Calculated properties

| Compound | Symmetry | Theory | Result | experimental value |
|---|---|---|---|---|
| zinc-blende CdTe | F-43m | GGA-PBE | volume 36.2 Å³/atom | volume = 34.01 Å³/atom (diffraction) |
| Ba2Cu2ZnSe4 | Fddd | r2SCAN+rVV10 | density 5.37 g/cm³; energy above competing phases 325 meV/atom; cohesive energy 3.79 eV/atom | - |